DFT results

Fe2O3 (iron(III) oxide) (#167), (0001) slab, 8.9 Å film | MACE-MPA-0 (machine-learned potential) | E_surf: 0.9 J/m²; vs lab value: Fe2O3 (R-3c): mean surface energy = 1.357 J/m²
Bi2O2Se (I4/mmm), neutral Se interstitial, 25-atom cell, from the pure elements | SevenNet-l3i5 (machine-learned potential) | formation energy E_f: 1.8 eV
PtSSe (#12), atomically thin sheet, 3 layers | optB86b-vdW | conduction band minimum below the vacuum level: 5.0 eV
BaSr2ZrTi2O9 (#164) | DFT-PBEsol (remark: doubtful) | directionally averaged hole effective mass (harmonic mean): 1.167 m_e
ordered Ta0.5Nb0.5Al3 (#12), neutral vacancy on the aluminum sublattice (next to 8 Al, 2 Nb and 2 Ta), 24-atom cell | DFT-PBE | electronic density of states near the Fermi level (within about 0.4 eV): 0.361 states/eV per atom
Fe3Ge(111) surface (#221), 8.3 Å film | DFT-PBEsol | magnetic moment per atom: 1.7 μ_B/atom
SrZnNF (P4/nmm), (100) surface, 7.3 Å film | HSE06@PBE | ionization potential (IP): 5.4 eV
PdInSn (#156) | MACE-MPA-0 (machine-learned potential) | cell volume per atom: 22 Å3/atom
ordered Mg0.5Cd0.5Te (#160) | PBE0@PBE | calculated Eg (direct): 2.618 eV
MgCd2Se3 (#186) | DFT-PBE | cell volume per atom: 29 Å3/atom
BiSbTe3 (R3m), sheet, 2 layers | HSE06@PBE (remark: doubtful) | ionization potential (IP): 4.9 eV
CaFeCoP2(100) surface (#119), 3.8 Å film | DFT-PBE (remark: doubtful) | average nearest-neighbour interatomic distance: 2.284 Å | separation of the film's two opposite outermost atomic planes: 2.344 Å | shortest interatomic distance: 2.126 Å
ordered GeS0.5Se0.5 (#11), atomically thin sheet, 1 layer | HSE06@PBE | calculated band gap Eg: 1.8 eV; vs lab value: bulk GeS0.5Se0.5 (alloy, Pnma): band gap = 1.28 eV (optical absorption)
PtNiSi2 (Pmn21), (010) surface, 10.8 Å film | DFT-PBEsol | electronic density of states near the Fermi level (within about 0.2 eV): 0.334 states/eV per atom
zinc-blende ZnTe(110) surface, 4.4 Å film | DFT-PBEsol | conduction band minimum below the vacuum level: 3.0 eV; vs lab value: ZnTe (zincblende, F-43m): electron affinity = 3.53 eV (300 K)
HfSeTe (#156) | PBE+D3(BJ) | enthalpy of formation: -1.1 eV per atom